Computed values

compound  symmetry  case  functional  remark  result  lab value
GdLiOSe  P4/nmm, No. 129  -  PBEsol, at the ground state's structure  -  Ce(III) 5d level depth below EC (est.) 0.18 eV  -
PbGe₇O₁₆  P2, No. 3  -  HSE06  -  total magnetic moment per atom 0.00 μB per atom  -
PbAl₃CdAs₅  P1, No. 1  -  r²SCAN  -  formation enthalpy -0.39 eV/atom  -
thallium(I) metaphosphate  P4̄2₁c, No. 114  -  HSE06  -  total magnetic moment per atom 0.00 μB per atom  -
Sn₇Co₁₆Fe₇HfP  F4̄3m, No. 216  -  r²SCAN  -  total magnetic moment per atom 1.41 μB per atom  -
AlBa₃O₃NH₂  Fmm2, No. 42  (110) face  r2SCAN+rVV10  a learned potential puts a cut that couldn't be used 0.07 J/m² lower  ionization energy (IE) calculated with a semilocal XC functional 4.32 eV; semi-local DFT electron affinity (EA) 0.69 eV  -
GaTaAs  C2/m, No. 12  (403̄) face  r²SCAN  -  work function φ 4.51 eV  -
diarsenic pentoxide  C2/c, No. 15  -  r2SCAN+rVV10  -  cell volume per atom 11.3 Å3/atom  As2O5 (P212121): volume 12.07 Å³/atom (diffraction)
dibarium titanate  P2₁/c, No. 14  -  r2SCAN+rVV10  -  cell volume per atom 17.5 Å3/atom  volume 17.65 Å³/atom (diffraction)
MoCa₃O₆  R3̄, No. 148  -  HSE06  -  theoretical bandgap energy 4.03 eV  -
GaZr₂Si₃  Pmma, No. 51  (102) face  r²SCAN  -  surface formation energy 1.58 J m-2  -
KNa2Ge3S6  P-1  -  HSEsol  -  theoretical bandgap energy 2.77 eV  -
Pt₄CsGe₃  Cmcm, No. 63  -  r²SCAN  -  formation enthalpy -0.30 eV/atom  -
L10 platinum manganese  -  (101) face, sites: 1  RPA, on RPBE's structures  -  RPA adsorption energy of H -0.42 eV  -
Sr16PdTi15O48  Fm-3m  -  HSE06  -  cell volume per atom 11.8 Å3/atom  -
kesterite CZSiS  I4̄, No. 82  Ni_{Cu}  r2SCAN, against HSE06's band edges  -  EC − ED 2.24 eV; acceptor level position above Ev 2.21 eV; trap depth of the deepest defect level, relative to the nearest band edge 0.78 eV; photon energy at the acceptor emission maximum 2.00 eV; classical capture barrier height in the configuration coordinate diagram 4.79 eV  -